{"formula": "(11-20)-oriented L11 CuNi surface", "sg": "R-3m", "case": "d_slab = 8.7 Å", "xc": "r²SCAN", "WF [eV]": 4.47}
{"formula": "(110)-oriented B2 RuTi surface", "sg": "Pm-3m", "case": "d_slab = 8.7 Å", "xc": "GGA-PBEsol", "WF [eV]": 4.67}
{"formula": "manganese phosphide", "case": "thin film exposing the (100) face, around 10 angstroms thick, outermost phosphorus swapped out for tellurium", "xc": "r²SCAN", "WF [eV]": 4.35}
{"formula": "Mg2AgCuAs2", "sg": "P-4m2", "case": "(001) surface, 13.3 Å film", "xc": "GGA-PBE", "WF [eV]": 3.51}
{"formula": "PbGeCSi", "sg": "P3m1", "case": "(11-20) surface, 5.7 Å film", "xc": "GGA-PBEsol", "WF [eV]": 4.84}
{"formula": "(10-10)-oriented alpha-hafnium surface", "case": "d_slab = 16.6 Å", "xc": "r²SCAN", "WF [eV]": 3.90, "measured": "Hf (P63/mmc): work function 3.53 eV (thermionic)"}
{"formula": "(010)-oriented BaPSe3 surface", "sg": "P21/c", "case": "d_slab = 4.1 Å", "xc": "GGA-PBE", "WF [eV]": 4.32}
{"formula": "vanadium disilicide", "case": "thin film exposing the (0001) face, around 10 angstroms thick, outermost vanadium swapped out for tantalum", "xc": "GGA-PBEsol", "remark": "doubtful", "WF [eV]": 3.98}
{"formula": "(11-20)-oriented hexagonal molybdenum phosphide surface", "case": "d_slab = 4.8 Å", "xc": "LDA", "WF [eV]": 4.99}
{"formula": "(0001)-oriented hexagonal close-packed metallic lead surface", "case": "d_slab = 14.6 Å", "xc": "GGA-PBEsol", "WF [eV]": 3.84, "measured": "Pb (Fm-3m): work function 4.14 eV (photoelectric)"}
{"formula": "W2MoTaN4", "sg": "P3m1", "case": "(11-20) surface, 7.2 Å film", "xc": "r²SCAN", "WF [eV]": 4.38}
{"formula": "(001)-oriented elemental silver surface", "case": "d_slab = 12.2 Å", "xc": "GGA-PBEsol", "WF [eV]": 4.35, "measured": "work function 4.64 eV (fcc, single crystal, (001) face)"}
{"formula": "(110)-oriented intermetallic MoCrAl surface", "sg": "I4mm", "case": "d_slab = 4.3 Å", "xc": "GGA-PBE", "remark": "doubtful", "WF [eV]": 4.78}
{"formula": "scandium monoselenide", "case": "thin film exposing the (001) face, around 8 angstroms thick, outermost scandium swapped out for lead", "xc": "r²SCAN", "WF [eV]": 3.12}
{"formula": "ordered FeS0.5Se0.5", "sg": "P4mm", "case": "2D sheet, number of layers: 2", "xc": "rev-vdW-DF2", "remark": "doubtful", "WF [eV]": 5.01}
{"formula": "(001)-oriented intermetallic Co2Ni2Cu surface", "sg": "Immm", "case": "d_slab = 18.6 Å", "xc": "GGA-PBEsol", "WF [eV]": 4.58}
{"formula": "Na2FeCdAs2", "sg": "P-4m2", "case": "(001) surface, 7.2 Å film", "xc": "GGA-PBEsol", "WF [eV]": 2.34}
{"formula": "(010)-oriented Ta2MoCN2 surface", "sg": "Amm2", "case": "d_slab = 9.1 Å", "xc": "r²SCAN", "WF [eV]": 4.50}
{"formula": "hcp Sc", "sg": "P63/mmc", "case": "(0001) surface, 10.3 Å film", "xc": "GGA-PBE", "WF [eV]": 3.46, "measured": "Sc (P63/mmc): work function 3.5 eV"}
{"formula": "(100)-oriented rutile-type ruthenium(IV) oxide surface", "case": "d_slab = 4.5 Å", "xc": "r²SCAN", "WF [eV]": 5.53, "measured": "RuO2 (P42/mnm): work function 4.9 eV"}
{"formula": "intermetallic MnFe", "case": "thin film exposing the (101) face, slab thickness ca. 8 Å, Miller indices {111} in the underlying cubic lattice, Pd substitution at the outermost Mn positions", "xc": "GGA-PBEsol", "remark": "doubtful: the cells may be in different spin or electronic states, so their differences needn't come from the stated change", "WF [eV]": 5.25}
{"formula": "tantalum mononitride", "case": "thin film exposing the (11-20) face, with a thickness of about 9 Å", "xc": "GGA-PBEsol", "WF [eV]": 4.49}
{"formula": "(010)-oriented ordered W0.25Mo0.75 surface", "sg": "Cmmm", "case": "d_slab = 6.7 Å", "xc": "GGA-PBE", "WF [eV]": 4.71}
{"formula": "intermetallic MoPt2", "case": "thin film exposing the (001) face, with a thickness of about 12 Å", "xc": "SCAN", "WF [eV]": 5.56}